{"compound": "Ba2MnTeO6", "space_group": "Fm-3m", "method": "r2SCAN+U", "volume [Å³ per atom]": 13.9, "experiment": "volume 13.84 Å³/atom (100 K, diffraction)"}
{"compound": "CaV0.5Ti0.5O3", "space_group": "Pnma, no. 62", "system": "random alloy", "method": "r2SCAN+U", "volume [Å³ per atom]": 11.0}
{"compound": "Pd3As", "space_group": "I-4, no. 82", "method": "DFT-r2SCAN", "volume [Å³ per atom]": 15.3}
{"compound": "Ag0.5Cu0.5GaO2", "space_group": "R-3m, no. 166", "system": "random alloy", "method": "DFT-r2SCAN", "volume [Å³ per atom]": 11.4}